How well do first-principles methods describe Dy3Co11B4 (P6/mmm)?

Volume: calculated: PBE 11.81 Å³/atom; r2SCAN 11.72 Å³/atom | experiment: 11.96 Å³/atom (diffraction)
Lattice constant c: calculated: PBE 9.724 Å | experiment: 9.794 Å (diffraction); 9.836 Å (Ce3Co11B4 type, 298 K)
Lattice constant a: calculated: PBE 5.024 Å | experiment: 5.038 Å (diffraction); 5.048 Å (Ce3Co11B4 type, 298 K)